{"formula": "W2MoNi", "sg": "Fm-3m, cubic", "xc": "PBEsol", "volume per atom [Å^3/atom]": 14.4}
{"formula": "U3Sb4", "sg": "I-43d", "case": "+2.4% biaxial strain in the (111) plane", "xc": "PBEsol", "volume per atom [Å^3/atom]": 26.3, "experiment": "unstrained U3Sb4 (I-43d): volume = 27.02 Å³/atom (diffraction)"}
{"formula": "Pd3TeSe5", "sg": "R3, rhombohedral", "xc": "LDA", "volume per atom [Å^3/atom]": 19.8}
{"formula": "PdNiGe2", "sg": "P21/m", "case": "-3.6% uniaxial strain along [001]", "xc": "HSE06", "volume per atom [Å^3/atom]": 14.5}
{"formula": "perfluoropentacene (C22F14)", "sg": "C2/m, monoclinic", "xc": "r2SCAN+D3(BJ)", "volume per atom [Å^3/atom]": 12.1, "experiment": "volume = 12.50 Å³/atom (diffraction)"}
{"formula": "In3Al2Sb4As", "sg": "Imm2, orthorhombic", "xc": "PBEsol", "volume per atom [Å^3/atom]": 31.0}
{"formula": "Ba2UMnS6", "sg": "Fm-3m, cubic", "case": "+1.5% [110] uniaxial strain", "xc": "r²SCAN", "volume per atom [Å^3/atom]": 25.2}
{"formula": "WIr4Ag3", "sg": "I4/mmm, tetragonal", "xc": "r²SCAN", "volume per atom [Å^3/atom]": 15.4}
{"formula": "Au2CuAlTe4", "sg": "Aem2, orthorhombic", "case": "at p = 1 GPa", "xc": "PET-OMat-S (machine-learned potential)", "volume per atom [Å^3/atom]": 28.8}
{"formula": "MgVI4", "sg": "C2/m", "case": "spins parallel", "xc": "r2SCAN+D3(BJ)", "volume per atom [Å^3/atom]": 33.5}
{"formula": "Co6BSn2", "sg": "P-62m, hexagonal", "xc": "r²SCAN", "remark": "doubtful", "volume per atom [Å^3/atom]": 12.7}
{"formula": "Rh5PtNi4", "sg": "P3m1", "case": "-2.4% uniaxial strain along [0001]", "xc": "r²SCAN", "remark": "doubtful", "volume per atom [Å^3/atom]": 12.8}
{"formula": "MgY2FeO6", "sg": "C2/m, monoclinic", "case": "at p = 6 GPa", "xc": "PET-OMat-S (machine-learned potential)", "volume per atom [Å^3/atom]": 10.8}
{"formula": "In6PN2Sb3", "sg": "Cm, monoclinic", "xc": "HSE06", "volume per atom [Å^3/atom]": 26.3}
{"formula": "InSnCrCl6", "sg": "P3, trigonal", "xc": "r2SCAN+rVV10", "volume per atom [Å^3/atom]": 24.7}
{"formula": "Y2Fe17", "sg": "R-3m, rhombohedral", "xc": "MACE-MPA-0 (machine-learned potential)", "volume per atom [Å^3/atom]": 13.7}